DFT results

formula & space group & case & expt. & theory & remark & result \\
\hline
GeZrO4 & P-4m2 & - & - & GW (G0W0 from LDA) & - & calculated electronic band gap 2.00 eV \\
Sn2SeTe & P4/mmm & at 1.5 GPa & - & PBEsol & - & single-crystal elastic constant C44 13.72 GPa; Poisson's ratio from the Hill-averaged bulk and shear moduli 0.281; longitudinal sound speed in the polycrystalline material 3.822 km s⁻¹; transverse acoustic velocity v_T in polycrystalline form 2.110 km s⁻¹; Debye temperature from elastic constants 230.4 K \\
WCrO6 & P4/mmm & ε_biax = -1% in the (001) plane & - & MACE-MPA-0 (machine-learned potential) & - & atomic volume 13.4 Å3/atom \\
LuMn3CoC & P6/mmm & - & - & PBE & - & atomic volume 12.6 Å3/atom \\
CrMoO6 & - & sheet & - & r2SCAN & doubtful & E_vac − E_CBM 7.79 eV \\
hexagonal LiO & P63/mmc & +1% uniaxial strain along [11-20], other dimensions held & - & r2SCAN & - & electron effective mass 0.88 mₑ \\
Fe2CoPt & Pmm2 & +0.8% biaxial strain in the (001) plane & - & PBE+rVV10L & - & net magnetic moment μ 1.95 μB per atom \\
GeSi3 & R3m & ε_biax = +3% in the (0001) plane & - & PET-OMat-S (machine-learned potential) & - & atomic volume 22.2 Å3/atom \\
In8SeS4Te3 & Cmm2 & -0.75% strain applied along the [001] axis & - & PET-MAD-S 1.6 (machine-learned potential) & - & atomic volume 28.9 Å3/atom \\
NbMoC2 & P4/mmm & - & - & PET-MAD-S 1.6 (machine-learned potential) & - & lowest q = 0 optical phonon frequency ν_opt (minus sign if imaginary) -150.2 1/cm \\
Rb2S3 & Cmc21 & ε_biax = +1% in the (100) plane & unstrained Rb2S3 (Cmc21): volume = 30.28 Å³/atom (diffraction) & PET-OMat-S (machine-learned potential) & - & atomic volume 32.5 Å3/atom \\
Ga2NAs & P3m1 & - & - & revPBE & - & calculated electronic band gap 0.00 eV \\
BaSrHfTiO6 & F-43m & ε_biax = +1.2% in the (110) plane & - & PBE & - & strain energy 3.502 meV/atom; mean in-plane stress σ_∥ (positive = tensile) 3.420 GPa \\
WSi2C3 & P3m1 & - & - & PBE & - & cell length a 3.109 Å; c 8.141 Å; calculated density 6.725 g/cm3; ⟨d_NN⟩ 1.921 Å \\
HfTaC2 & R-3m & +2.4% strain applied along the [1-100] axis & - & PET-OMAD-S (machine-learned potential) & - & strain energy 7.478 meV/atom; tension-positive uniaxial stress 8.816 GPa \\
Al4N3P & P3m1 & - & - & PBEsol & - & mean density of states in a window of roughly ±0.2 eV centred on E_F 0.062 states/eV per atom \\
CoNi2Cu2 & R3m & - & - & PBE & - & net magnetic moment μ 0.45 μB per atom \\
Ag2Ca2SbAs & Pmm2 & - & - & MACE-MPA-0 (machine-learned potential) & without LO-TO splitting & highest-frequency Γ mode without LO–TO splitting 185 1/cm \\
VB & Fm-3m & - & - & LDA & - & density of states at the Fermi energy 0.266 states/eV per atom; mean Fermi velocity ⟨v_F⟩ 4.351 10⁵ m/s; Hill shear modulus 158.6 GPa; E_Hill 395.5 GPa; single-crystal elastic constant C11 619.0 GPa; single-crystal elastic constant C12 81.41 GPa \\
GeTiO3 & P4mm & - & - & PET-OMAD-S (machine-learned potential) & - & atomic volume 12.5 Å3/atom \\
MgO & - & uniaxially strained by -2.4% along [111], zero transverse strain & unstrained MgO (magnesia, Fm-3m): band gap = 7.8 eV & PBE+D3(BJ) & - & calculated electronic band gap 5.25 eV \\
TiTaNb2Co4 & Amm2 & uniaxially strained by +1.6% along [001], zero transverse strain & - & PET-MAD-S 1.6 (machine-learned potential) & - & strain energy 2.999 meV/atom; tension-positive uniaxial stress 4.287 GPa \\
stannite Cu2ZnSnS4 & - & ε_biax = +0.75% in the (110) plane & - & PW91 & - & calculated electronic band gap 0.00 eV \\
K5CuS3 & P-62m & - & - & rSCAN & - & calculated minimum direct energy gap 0.878 eV \\
BaAg5 & P6/mmm & - & volume = 21.94 Å³/atom (diffraction) & PBE & - & atomic volume 23.4 Å3/atom \\
Ba2SbI & P3m1 & - & - & PBE & - & formation energy per atom -1.42 eV atom⁻¹ \\
NbWS4 & - & sheet, in-plane strain: -1.5%, biaxial & - & PBE & - & ⟨d_NN⟩ 2.423 Å; thickness t measured between outermost atomic centres 3.178 Å; d_min(Nb–first shell) 2.450 Å; distance from niobium to the furthest atom in its first coordination sphere 2.473 Å \\
CoAgCu & P3m1 & - & - & MACE-MPA-0 (machine-learned potential) & not the ground state & single-crystal elastic constant C44 34.80 GPa; Poisson's ratio from the Hill-averaged bulk and shear moduli 0.341; longitudinal sound speed in the polycrystalline material 4.425 km s⁻¹; transverse acoustic velocity v_T in polycrystalline form 2.171 km s⁻¹; Debye temperature from elastic constants 302.4 K \\
Cu2GaAlO4 & P-3m1 & ε_biax = +1.2% in the (10-10) plane & - & B3LYP & - & calculated minimum direct energy gap 4.352 eV \\
Ta2NbWAl12 & Pmmm & under an applied pressure of 20 GPa & - & PBEsol & - & cell length a 3.686 Å; length of lattice vector b 7.345 Å; c 8.131 Å; calculated density 7.261 g/cm3; ⟨d_NN⟩ 2.598 Å; d_min(W–first shell) 2.591 Å \\
Ti2V2Mn2FeCo & P4mm & +2% strain applied along the [001] axis & - & PBEsol & - & calculated electronic band gap 0.00 eV \\
VRuO4 & Cmmm & -2.4% strain applied along the [001] axis & - & PBE & - & calculated electronic band gap 0.00 eV \\